First-principles data

1. C15 LaPt2 [Fd-3m, No. 227]: GGA-PBEsol density of states within about 0.2 eV of the Fermi level 0.370 states/eV per atom, Drude plasma energy (mean over directions) 2.987 eV, resistivity times mean free path, ρλ (mean over directions) 25.27 10⁻¹⁶ Ω m²
2. NiLiBC [P4/nmm, No. 129]: DFT-LDA density of states within about 0.2 eV of the Fermi level 0.589 states/eV per atom
3. D019 SnNi3: GGA-PBEsol (remark: doubtful) density of states within about 0.2 eV of the Fermi level 0.598 states/eV per atom
4. copper (Cu) [Fm-3m, No. 225]: DFT-LDA density of states within about 0.2 eV of the Fermi level 0.291 states/eV per atom, mean Fermi velocity 10.98 10⁵ m/s
5. fcc vanadium dihydride: GGA-PBE density of states within about 0.2 eV of the Fermi level 0.482 states/eV per atom, mean Fermi velocity 3.384 10⁵ m/s
6. rock-salt niobium monocarbide: DFT-LDA density of states within about 0.2 eV of the Fermi level 0.357 states/eV per atom, mean Fermi velocity 8.245 10⁵ m/s, Drude plasma energy (mean over directions) 7.614 eV, resistivity times mean free path, ρλ (mean over directions) 7.064 10⁻¹⁶ Ω m²
7. NbZn2 [Fd-3m]: GGA-PBEsol density of states within about 0.2 eV of the Fermi level 0.389 states/eV per atom, shear modulus (Hill average) 97.13 GPa, Young's modulus (Hill average) 242.4 GPa, elastic constant C11 298.1 GPa, elastic constant C12 91.48 GPa, elastic constant C44 93.21 GPa
8. Hf3WAl2C2 (hafnium tungsten aluminum carbide) [P3m1, No. 156], on the lattice of Ti3WAl2C2: r2SCAN meta-GGA density of states within about 0.2 eV of the Fermi level 0.331 states/eV per atom
9. PdTe2 [P-3m1], -1.2% biaxial strain in the (0001) plane: GGA-PBEsol density of states within about 0.2 eV of the Fermi level 0.481 states/eV per atom, mean Fermi velocity 6.801 10⁵ m/s, Drude plasma energy (mean over directions) 5.791 eV, Drude plasma energy (in the basal plane) 5.929 eV, Drude plasma energy (along c) 5.504 eV, resistivity times mean free path, ρλ (mean over directions) 12.72 10⁻¹⁶ Ω m² [measured: PdTe2 (P-3m1): plasma energy = 4.5 eV (roughly, in the basal plane, at a low temperature, from the optical conductivity's spectral weight, on a single crystal); unstrained PdTe2 (P-3m1): plasma energy = 4.5 eV (in the basal plane, 10 K, infrared reflectivity)]
10. intermetallic CoPtAgAl3 [P4mm, No. 99]: GGA-PBEsol density of states within about 0.2 eV of the Fermi level 0.348 states/eV per atom, spin polarisation near the Fermi level 0.92 %, largest spin moment on one atom 0.630 μB
11. B2 CoAl [Pm-3m]: GGA-PBEsol density of states within about 0.2 eV of the Fermi level 0.420 states/eV per atom, mean Fermi velocity 3.211 10⁵ m/s, Drude plasma energy (mean over directions) 4.021 eV, resistivity times mean free path, ρλ (mean over directions) 17.16 10⁻¹⁶ Ω m²
12. titanium trialuminide (TiAl3) [Cmmm, No. 65], on the lattice of CuAl3: GGA-PBE density of states within about 0.2 eV of the Fermi level 0.533 states/eV per atom, mean Fermi velocity 4.741 10⁵ m/s
13. maldonite (BiAu2): r²SCAN+D3(BJ) density of states within about 0.2 eV of the Fermi level 0.226 states/eV per atom
14. AuGaO2 (gold gallium oxide) [P63/mmc, No. 194]: GGA-PBEsol density of states within about 0.2 eV of the Fermi level 0.092 states/eV per atom, shear modulus (Hill average) 58.55 GPa, Young's modulus (Hill average) 158.0 GPa, elastic constant C11 254.9 GPa, elastic constant C12 103.1 GPa, elastic constant C13 113.9 GPa
15. LaAuGe (lanthanum gold germanide) [P63mc, No. 186]: vdW-DF-C09 (remark: doubtful) density of states within about 0.2 eV of the Fermi level 0.124 states/eV per atom
16. NiAs-type TiAs [P63/mmc]: WC density of states within about 0.2 eV of the Fermi level 0.813 states/eV per atom, mean Fermi velocity 2.961 10⁵ m/s
17. C15 CaNi2 [Fd-3m]: GGA-PBEsol density of states within about 0.2 eV of the Fermi level 0.887 states/eV per atom, shear modulus (Hill average) 47.31 GPa, Young's modulus (Hill average) 123.2 GPa, elastic constant C11 155.1 GPa, elastic constant C12 78.27 GPa, elastic constant C44 54.36 GPa
18. intermetallic NbTaMo2 [Cmmm, No. 65]: r2SCAN meta-GGA density of states within about 0.2 eV of the Fermi level 0.662 states/eV per atom, shear modulus (Hill average) 71.93 GPa, Young's modulus (Hill average) 195.3 GPa, Drude plasma energy (mean over directions) 7.582 eV, resistivity times mean free path, ρλ (mean over directions) 7.005 10⁻¹⁶ Ω m², Poisson's ratio (Hill average) 0.358
19. L12 Cu3Pd [Pm-3m, No. 221], +0.8% biaxial strain in the (001) plane: optB86b-vdW density of states within about 0.2 eV of the Fermi level 0.377 states/eV per atom, energy relative to the unstrained cell 0.709 meV/atom, mean in-plane stress, positive in tension 1.167 GPa
20. L10 CuAu, at 6 GPa: r2SCAN meta-GGA density of states within about 0.2 eV of the Fermi level 0.286 states/eV per atom, mean Fermi velocity 11.72 10⁵ m/s
21. A15 V3Sb: GGA-PBE (remark: doubtful) density of states within about 0.2 eV of the Fermi level 0.598 states/eV per atom
22. YB2C2 [P4/mbm]: DFT-LDA density of states within about 0.2 eV of the Fermi level 0.171 states/eV per atom
23. α-tin [Fd-3m, No. 227], +1.5% biaxial strain in the (001) plane: r2SCAN meta-GGA density of states within about 0.2 eV of the Fermi level 0.037 states/eV per atom, energy relative to the unstrained cell 3.290 meV/atom, mean in-plane stress, positive in tension 0.966 GPa
24. ZnCu2Ge (zinc copper germanide) [Fm-3m, No. 225]: DFT-LDA density of states within about 0.2 eV of the Fermi level 0.316 states/eV per atom, mean Fermi velocity 8.700 10⁵ m/s